DFT-r2SCAN gives GeSi3 in I-42d (+1.5% uniaxial strain along [100]) (remark: without LO-TO splitting) a highest Γ-point phonon frequency of 496 cm⁻¹. In experiments on Si0.75Ge0.25 (diamond-type random alloy, Fd-3m), the highest zone-centre phonon is 502 cm⁻¹ (film, 300 K, Raman scattering).

DFT-r2SCAN predicts that Sc2IrCu in Fm-3m (+0.8% biaxial strain in the (110) plane) has a DOS near E_F (about ±0.2 eV) of 0.558 states/eV per atom, a mean carrier speed at the Fermi energy of 5.110 10⁵ m/s, a strain-induced change in total energy of 1.301 meV per atom and a ⟨σ_∥⟩ (tension positive) of 1.571 GPa.

DFT-r2SCAN gives CaMnSn in P4/nmm (keeping the CaRhSn lattice) a DOS near E_F (about ±0.2 eV) of 0.589 states/eV per atom, a spin polarization P close to the Fermi level of -41.00 % and a largest atomic spin magnetic moment of 4.135 μB.

DFT (LDA) gives Ga4AlN5 in I-4 an enthalpy of formation of -0.99 eV/atom.

DFT-r2SCAN predicts that TaNb2Mn3 in P4/mmm (remark: without LO-TO splitting) has a highest Γ-point phonon frequency of 311 cm⁻¹.

DFT-HSE06 gives EuSrSb2As2 in Pm a net magnetic moment μ of 1.13 μB per atom.

DFT-r2SCAN predicts that ordered Sn0.125Si0.875C in R3m has a harmonic average of the effective mass of holes over crystal directions of 0.603 m₀.

DFT-r2SCAN predicts that MgGeAsP in I212121 has an enthalpy of formation of -0.38 eV/atom.

PET-MAD-S 1.6 (machine-learned potential) predicts that Ga2Al2PN3 in Pmm2 has an enthalpy of formation of -0.85 eV/atom.

PET-OMAD-S (machine-learned potential) gives VCr3 in Fm-3m (remark: without LO-TO splitting) a highest Γ-point phonon frequency of 298 cm⁻¹.

DFT (LDA) predicts that Ag2ZnSiS4 in Pc (-1.5% biaxial strain in the (010) plane) has a volume of 19.4 Å³/atom.

DFT-r2SCAN predicts that YWN3 in P21/m has a volume of 15.6 Å³/atom.